Sc6TeO12 in R-3, no. 148, under 4 GPa pressure | evGW@r2SCAN | energy at which optical absorption first reaches 10 per micrometre 7.659 eV | R at 589 nm 9.879 % | index of refraction at 589 nm 1.917 | imaginary refractive index (589 nm) 0.000 | index of refraction at 193 nm 2.242 | imaginary refractive index (193 nm) 0.000
Ni2V2O7 in C2/c, no. 15 | PBEsol0 (remark: not the ground state) | largest atomic spin magnetic moment 1.710 μ_B
V2TaGe6 in C222 | MACE-MPA-0 (machine-learned potential) | formation energy per atom -0.18 eV/atom
K2MgCoH6 in P-3m1, no. 164, under 5 GPa pressure | PBEsol | calculated E_gap 0.00 eV
HfZr4C4P in I4/mmm, no. 139 | r²SCAN | volume per atom 14.1 Å3/atom
Y3Pt2Hg3 in P-62m | BEEF-vdW | volume per atom 23.8 Å3/atom
Fe3Ni2 in P4/mmm, no. 123 | MACE-MPA-0 (machine-learned potential) | volume per atom 11.5 Å3/atom
hexagonal Pd2Ge | LDA | D(E) averaged from about 0.2 eV below to about 0.2 eV above E_F 0.253 states/eV per atom
CuMnS2 in P6_3/mmc, no. 194 | PBEsol | D(E) averaged from about 0.2 eV below to about 0.2 eV above E_F 0.374 states/eV per atom | spin polarisation of the electronic states near the Fermi level -47.04 % | largest atomic spin magnetic moment 2.011 μ_B
MgGeS3 in Pnma, no. 62 | r²SCAN | theoretical density 3.509 g/cm^3 | ⟨d_NN⟩ 2.432 Å | cell parameter a 6.422 Å | b 9.249 Å | unit cell dimension c 6.155 Å | average distance from the S site to its first coordination shell 2.486 Å
Mg2Pb3SnS6 in P3m1, no. 156 | HSE06 (remark: doubtful) | calculated E_gap 0.28 eV
C2N4O4Se3 in C2/c, no. 15 | LDA | calculated E_gap 1.07 eV
LiNbIrAl in P-42m, no. 111, biaxial ε_∥ = +1.6%, (100) plane | PBEsol | volume per atom 14.8 Å3/atom
Ag2ZnSnSTe3 in Cm, no. 8, biaxial ε_∥ = -1%, (001) plane | HSE06 | calculated direct band gap 0.462 eV
CaBi2ZrO6 in P-6m2, no. 187 | r²SCAN | electron effective mass m* 0.67 m_0
ordered GaSb0.25As0.75 in Cm, no. 8, -1.5% uniaxial deformation along [001] | HSE06 | volume per atom 24.2 Å3/atom
Cs3ReO4 in Imm2 | r²SCAN (remark: doubtful) | electron effective mass m* 1.80 m_0
Ba3CdO4 in Amm2, no. 38 | SevenNet-0 (machine-learned potential) | lowest optical phonon frequency at Γ (imaginary shown as negative) -182.7 cm^-1
CsRb2BiO4 in I-42m, no. 121 | r²SCAN | electron effective mass m* 0.64 m_0
K2AlH5 in P4/mmm, no. 123 | r²SCAN | orientationally averaged effective hole mass (harmonic average) 0.955 m_0 | modulus of rigidity (Hill average) 16.28 GPa | modulus of elasticity (Hill average) 39.24 GPa | elastic stiffness coefficient c11 46.18 GPa | elastic stiffness coefficient c12 0.88 GPa
C18H14N2S4 in P21/c, +1% biaxial strain in the (100) plane | r2SCAN+D4 (remark: doubtful) | electron effective mass m* 3.53 m_0
Cu3SbTe4 in Pmm2, no. 25, Amm2 atomic arrangement | PBEsol | calculated E_gap 0.00 eV
IrGe in Pnma, no. 62 | LDA | formation energy per atom -0.33 eV/atom; vs experiment: formation enthalpy = -66.2 kJ/mol (by direct synthesis calorimetry)
LaTa2Si2C in P4/mmm, no. 123 | MACE-MPA-0 (machine-learned potential) | elastic stiffness coefficient c44 75.45 GPa | VRH Poisson's ratio 0.268 | longitudinal sound velocity v_l (polycrystalline) 5.445 km s⁻¹ | v_t (polycrystal) 3.066 km s⁻¹ | Debye temperature (elastic) 388.7 K